## monoclinic Ge3Hf4Si5 (Cm, no. 8)
revTPSS results
density of states within about 0.4 eV of the Fermi energy: 0.305 states/eV per atom

## CuFeO2 (C2/m)
DFT (PBEsol) results
density of states within about 0.4 eV of the Fermi energy: 0.666 states/eV per atom
maximum site-projected spin moment: 3.474 μB
experiment: ordered moment 4.17 μB (for Fe, 4 K, neutron powder diffraction)

## monoclinic Al3GaInSb5 (Cm, no. 8), -0.8% (001) biaxial strain
r²SCANh results
theoretical min. direct gap: 1.548 eV

## trigonal CoCu2 (P-3m1, no. 164), +1.5% (0001) biaxial strain
r2SCAN meta-GGA results
density of states within about 0.2 eV of the Fermi energy: 0.575 states/eV per atom
average electron speed at the Fermi level: 5.100 10⁵ m/s
spin polarization around the Fermi energy: -53.08 %
maximum site-projected spin moment: 1.968 μB

## trigonal Ag4Co3Cu5 (P3m1, no. 156)
DFT (PBEsol) results
enthalpy of formation: 0.19 eV atom⁻¹

## orthorhombic AcBa2Br2LaO4 (Amm2, no. 38)
r²SCAN+rVV10 results
volume per atom: 24.2 Å³/atom

## orthorhombic MgO5Zn4 (Immm, no. 71), -1% (001) biaxial strain
DFT (PBEsol) results
volume per atom: 9.6 Å³/atom

## orthorhombic As4In5P (Imm2, no. 44), +0.75% (100) biaxial strain
r2SCAN meta-GGA results
unit cell dimension a: 4.272 angstrom
b-axis length: 21.62 angstrom
c-axis lattice parameter: 6.108 angstrom
D_calc: 5.327 g cm⁻³
mean distance to the closest neighbouring atom: 2.618 angstrom
d_min(P–first shell): 2.578 angstrom

## tetragonal CuPdTi4 (P4/mmm, no. 123)
r2SCAN meta-GGA results
D_calc: 6.392 g cm⁻³
mean distance to the closest neighbouring atom: 2.738 angstrom
unit cell dimension a: 2.926 angstrom
c-axis lattice parameter: 10.97 angstrom
Ti-site bond length averaged over the 13 nearest neighbours: 2.879 angstrom

## monoclinic Pd3Se7TaTe (Pm, no. 6)
rVV10 results
density of states within about 0.4 eV of the Fermi energy: 0.454 states/eV per atom

## tetragonal B2CoFe2 (P4/mbm, no. 127)
r2SCAN meta-GGA results
remark: doubtful
lowest Γ-point phonon frequency excluding acoustic modes (imaginary reported as negative): 182.2 cm⁻¹

## rhombohedral Al2Ga2N7Sc3 (R3m, no. 160), uniaxial strain ε = +2.4% along [11-20]
r²SCAN0 results
theoretical min. direct gap: 3.500 eV

## tetragonal Al5Fe4Ir (P4/mmm, no. 123), -1.6% (001) biaxial strain
PBEsol+SOC results
theoretical band gap: 0.00 eV

## hexagonal Bi2FeTa6 (P-62m, no. 189)
MACE-MPA-0 (machine-learned potential) results
volume per atom: 18.6 Å³/atom

## monoclinic AlO4W (C2/m, no. 12), +2% (100) biaxial strain
DFT (PBEsol) results
theoretical min. direct gap: 1.103 eV

## orthorhombic AsAu2KO4 (I222, no. 23)
PBEsol+U+D3(BJ) results
remark: doubtful: the gap is so narrow that the bands may be inverted
m_h* (harmonic average over directions): 0.752 m_e

## trigonal CuRu2Ti3 (P-3m1, no. 164)
LAK results
remark: doubtful: it includes the strain energy of another functional's geometry
enthalpy of formation: -0.56 eV atom⁻¹

## tetragonal CuGa3Y2Zn4 (P-4m2, no. 115)
r²SCAN+SOC results
volume per atom: 17.6 Å³/atom

## trigonal AsB2In2N3 (P3m1, no. 156)
HSE06 hybrid DFT results
theoretical band gap: 0.00 eV

## monoclinic NbRb3Se3Te (Cc, no. 9)
MGGAC results
electron effective mass m*: 1.19 m_e

## tetragonal Pt2Si, +2.4% (100) biaxial strain
r2SCAN meta-GGA results
density of states within about 0.2 eV of the Fermi energy: 0.235 states/eV per atom
average electron speed at the Fermi level: 11.48 10⁵ m/s
ΔE vs. the undeformed cell: 12.48 meV/atom
mean biaxial stress (tension positive): 4.848 GPa

## tetragonal Ru3Ti5 (P4/mmm, no. 123)
HSE06 hybrid DFT results
volume per atom: 14.8 Å³/atom

## NaAgTe (Cmme)
PBEsol+D3(BJ) results
theoretical min. direct gap: 2.282 eV

## orthorhombic BeHgTe5Zn3 (Imm2, no. 44)
DFT (PBEsol) results
transverse acoustic velocity v_T in polycrystalline form: 1.942 km/s
Debye characteristic temperature from elastic data: 212.7 K